{"compound": "B2 YZn", "system": "no spin", "method": "r2SCAN", "formation energy per atom [eV atom⁻¹]": -0.39, "measured": "YZn (Pm-3m): formation enthalpy = -89.7 kJ/mol (give or take 0.023, extrapolated from higher temperatures, at 298 K, from the vapour pressure of zinc)"}
{"compound": "ordered AuTe0.5S0.5", "space_group": "Cm", "system": "neutral vacant sulfur site (Va_S)", "method": "r²SCAN+rVV10", "total magnetic moment change ΔM upon vacancy formation [Bohr magnetons]": 0.00}
{"compound": "Pb2P2Se6", "space_group": "P21/c", "method": "a search for surface states (r²SCAN+rVV10)", "remark": "may differ on a face or cut of like energy", "calculated band gap narrowing due to unoccupied surface states [eV]": 0.05, "calculated intrusion of filled surface bands into the bulk gap [eV]": 0.00, "calculated total extent of surface states into the band gap [eV]": 0.05}
{"compound": "Hf2ZrSnN", "space_group": "Cmcm", "system": "helium at an interstitial site (He_i)", "method": "r2SCAN", "net spin moment change of the simulation cell after inserting one helium atom [Bohr magnetons]": 0.00}
{"compound": "Y3RuCu2", "space_group": "P4/mmm", "method": "r2SCAN", "mean E_vac for a set of vacancies [eV]": 1.21}
{"compound": "Zr4Ru2In5", "space_group": "P2/m", "method": "r2SCAN", "cell volume per atom [A^3/atom]": 21.2}
{"compound": "Na2Hf3Te6", "space_group": "C2/m", "method": "r²SCAN+rVV10", "degree of elongation of the equilibrium particle shape": 1.08, "Wulff shape flatness": 1.21, "surface area fraction of the dominant form on the equilibrium crystal shape [%]": 24, "average surface energy of the equilibrium crystal shape [J/m²]": 0.442, "E_form (5 nm NP) [eV atom⁻¹]": -0.897, "equilibrium morphology sphericity": 0.90}
{"compound": "Nb2C", "space_group": "P-3m1", "method": "RPA on RPBE's orbitals, for r²SCAN+rVV10's lowest face", "RPA surface energy [J/m²]": 2.74}
{"compound": "Sc5Si4", "space_group": "Pnma", "system": "(121) surface", "method": "PBEsol", "E_vac − EF [eV]": 2.75}
{"compound": "Ta3Zn3N", "space_group": "Fd-3m", "method": "r2SCAN", "incompressibility [GPa]": 203}
{"compound": "Ta24NbW7", "space_group": "Fm-3m", "system": "dilute solid solution of niobium", "method": "r2SCAN", "remark": "with the Nb on Ta", "dopant solution energy [eV]": -0.06, "dissolution energy per dopant atom at saturation [eV]": -0.06, "dopant relaxation volume [Å3]": -0.1}
{"compound": "Na4Sc3InSi8O24", "space_group": "P2", "method": "r2SCAN", "density ρ [g/cm3]": 3.44, "E_hull (compound itself excluded from the hull) [meV/atom]": 1, "cohesive energy [eV atom⁻¹]": 6.14}
{"compound": "ordered In0.25Ga0.75N", "space_group": "Cm", "method": "HSE06 with spin-orbit coupling where it matters, at 300 K", "valence-band DOS effective mass md* from HSE06 [m₀]": 1.32}
{"compound": "Sm3Ni3Sb4", "space_group": "I-43d", "method": "r2SCAN", "cell volume per atom [A^3/atom]": 21.9}
{"compound": "ordered Ge0.5Si0.5S2", "space_group": "I-4", "method": "r2SCAN", "density ρ [g/cm3]": 2.72, "E_hull (compound itself excluded from the hull) [meV/atom]": 8, "cohesive energy [eV atom⁻¹]": 3.95}
{"compound": "LaNi3Zn2", "space_group": "P6/mmm", "method": "r2SCAN", "incompressibility [GPa]": 122}
{"compound": "Ce2Ni3Si5", "space_group": "Ibam", "method": "r2SCAN", "cell volume per atom [A^3/atom]": 15.6}
{"compound": "gamma-MoC", "space_group": "P-6m2", "system": "(20-21) surface", "method": "r2SCAN", "surface energy σ [J/m²]": 3.42}
{"compound": "Ta2NbRe", "space_group": "Fm-3m", "method": "r2SCAN", "incompressibility [GPa]": 244}
{"compound": "CeSb2", "space_group": "Cmce", "method": "r²SCAN+rVV10", "cell volume per atom [A^3/atom]": 29.3}
{"compound": "CaCo2As2", "space_group": "I4/mmm", "method": "revTPSS", "remark": "the magnetic order is undecided", "magnetic moment per atom [Bohr magnetons per atom]": 0.26}
{"compound": "Ag7AsS6", "space_group": "P213", "method": "r2SCAN", "incompressibility [GPa]": 49}
{"compound": "Ir2AsO6", "space_group": "C2/m", "method": "r²SCAN+rVV10", "formation energy per atom [eV atom⁻¹]": -0.84}
{"compound": "Pd2Cu5", "space_group": "C2/c", "method": "r²SCAN+rVV10", "formation energy per atom [eV atom⁻¹]": -0.08}
{"compound": "La2O2Te", "space_group": "I4/mmm", "method": "HSE06+D3", "calculated minimum direct energy gap [eV]": 3.09, "calculated SOC-corrected band gap [eV]": 2.66, "density ρ [g/cm3]": 6.84, "E_hull (compound itself excluded from the hull) [meV/atom]": -216}
{"compound": "Sc2HfN3", "space_group": "P-3m1", "system": "(10-12) surface", "method": "RPBE", "H adsorption energy (RPBE) [eV]": -0.05, "N adsorption energy (RPBE) [eV]": 0.94, "difference in energy of adsorption (H minus N) at the GGA-RPBE level [eV]": -0.99}
{"compound": "BiGa3(NO2)4(NO3)16", "space_group": "I-4", "system": "(100) surface", "method": "r²SCAN+rVV10", "surface energy σ [J/m²]": 0.24}
{"compound": "perovskite CaZrS3", "space_group": "Pnma", "system": "(010) surface", "method": "r2SCAN", "surface energy σ [J/m²]": 0.64}
{"compound": "BaAl2Si2O8", "space_group": "P-3", "method": "r2SCAN", "density ρ [g/cm3]": 3.28, "E_hull (compound itself excluded from the hull) [meV/atom]": -46, "cohesive energy [eV atom⁻¹]": 6.45, "measured": "BaAl2Si2O8 (barium feldspar, C2/c): density = 3.37 g/cm³"}
{"compound": "GaAl2Te3", "space_group": "C2/m", "method": "r²SCAN+rVV10", "formation energy E_f of the most favorable swap defect between two different elements [eV]": 0.01}
{"compound": "MgGa2GeN4", "space_group": "I-42m", "method": "r2SCAN", "r2SCAN electronic dielectric constant": 5.15}
{"compound": "Zr8O2N3", "space_group": "C2/m", "method": "r2SCAN", "formation energy per atom [eV atom⁻¹]": -1.80}